Computed values

Task: estimate the LDA result for an O-for-N substitution (O_N) in Ti2CN (Imm2) (dopant: O, 25%).
Answer: DOS within ~0.4 eV of EF 0.640 states/eV per atom

Q: What does r²SCAN give for a neutral Mo-on-W antisite in WMoN (I-4m2) (30-atom cell)?
A: The average displacement of first-nearest-neighbor atoms away from the defect site is 0.014 Å and the maximum displacement of a host atom from its unrelaxed position is 0.050 Å.

Q: What does r²SCAN give for the neutral Ga self-interstitial (Ga_i) in Al5GaNP2As3 (Cm) (36-atom cell, chemical potentials of the pure elements)?
A: The formation energy is 1.6 eV.

Q: What does PBEsol give for the (11-20) surface of GeSiCSn (R3m) (5.6 Å film)?
A: The mean NN distance is 2.049 Å, the geometric slab thickness excluding atomic radii is 4.715 Å and the min. internuclear distance is 1.776 Å.

Q: What does PBE give for the (001) surface plane of W2MoSi6 (C222) (thickness t = 6.6 Å) (remark: doubtful: it includes the strain energy of another functional's geometry)?
A: The specific surface energy is 2.1 J/m^2.

Task: estimate the PBE result for hcp Cu (P6_3/mmc).
Answer: DOS within ~0.2 eV of EF 0.331 states/eV per atom and mean magnitude of the group velocity on the Fermi surface 9.710 10⁵ m/s

Task: estimate the HSE06@PBE result for the (001) surface of ZnWO4 (P2/c) (5.0 Å film).
Answer: calculated electronic band gap 5.8 eV

Task: estimate the PBE result for a neutral Si monovacancy (V_Si) (site 1 of 2) in LaSi2NbO8 (I-4m2) (36-atom cell, chemical potentials of the pure elements) (remark: doubtful: it includes the strain energy of another functional's geometry).
Answer: formation energy 10.2 eV

In experiments on SiO2 (amorphous), the ionisation energy is 9.4 eV.
Q: What does LDA give for the (001) surface of stishovite (SiO2) (P42/mnm) (4.0 Å film)?
A: The ionization potential (IP) is 7.1 eV.

Task: estimate the PBEsol result for the (11-20) surface plane of Ca2NCl (P-3m1) (thickness t = 3.6 Å).
Answer: ionization potential (IP) 2.0 eV

Q: What does PET-OMat-S (machine-learned potential) give for the (110) surface plane of SnSiC2 (I-42d) (thickness t = 10.1 Å)?
A: The specific surface energy is 2.2 J/m^2.

Q: What does PBE+D3(BJ) give for a nanosheet of Sc2F3Br3 (R3) (number of layers: 3)?
A: The cleaving energy is 0.2 J/m^2.

Task: estimate the PET-OMat-S (machine-learned potential) result for SnGe4C (Cm).
Answer: θD from elastic constants 312.5 K

Q: What does PBE give for the (10-11) surface plane of CoAl (R-3m) (thickness t = 4.7 Å)?
A: The electron work function is 4.5 eV.

Task: estimate the HSE06@PBE result for the (010) surface of orthorhombic Ag2SO4 (Fddd) (8.5 Å film).
Answer: calculated lowest direct bandgap 3.215 eV

Q: What does PBEsol give for a (001) film of ThGe2 (about 10 Å thick)?
A: The DOS within ~0.2 eV of EF is 0.577 states/eV per atom.

Q: What does PBE0@PBE give for the (11-20) surface plane of CuPt-ordered Ga2PAs (thickness t = 7.8 Å)?
A: The ionization potential (IP) is 5.9 eV.

In experiments on the (10-10) surface of Ru (P63/mmc), the work function is 4.6 eV (single crystal, (10-10) face, recommended from several methods).
Task: estimate the PBEsol result for the (10-10) surface of hcp Ru (P63/mmc) (14.0 Å film).
Answer: electron work function 4.9 eV

Measurements on In0.5Ga0.5N (alloy, wurtzite, P63mc) find a band gap of 1.75 eV (film, 295 K, optical absorption).
Q: What does LDA give for InGaN2 (P3m1)?
A: The calculated maximum bandgap in the neighbourhood of the Fermi energy is 0.261 eV and the calculated energy gap between occupied and unoccupied states is 0.261 eV.

Task: estimate the AM05 result for neutral Ge on the C site (Ge_C) in Ge3C (R3m) (Ge-rich environment, 28 atoms per supercell) (remark: doubtful: it includes the strain energy of another functional's geometry).
Answer: formation energy 0.1 eV

Task: estimate the PBEsol result for a Br-for-Te substitution (Br_Te) in rock-salt SnTe (on 1 of 16 sublattice sites).
Answer: lattice parameter a 6.284 Å, average bond length at the dopant site (6 nearest neighbors) 3.198 Å and ΔV_atom/V_atom 0.292 %

Q: What does rVV10 give for Al2AsI (Cm)?
A: The ΔEf is -0.3 eV per atom.

Task: estimate the WC result for the (100) surface plane of Al2PAs (Pmn2_1) (thickness t = 5.9 Å).
Answer: ionization potential (IP) 5.4 eV

Task: estimate the PBE+D3(BJ) result for a sheet of As2Te3 (C2/m) (1 layer).
Answer: mean NN distance 2.733 Å, vertical distance between the top and bottom atoms 6.116 Å, lattice parameter a 4.001 Å and lattice parameter b 9.893 Å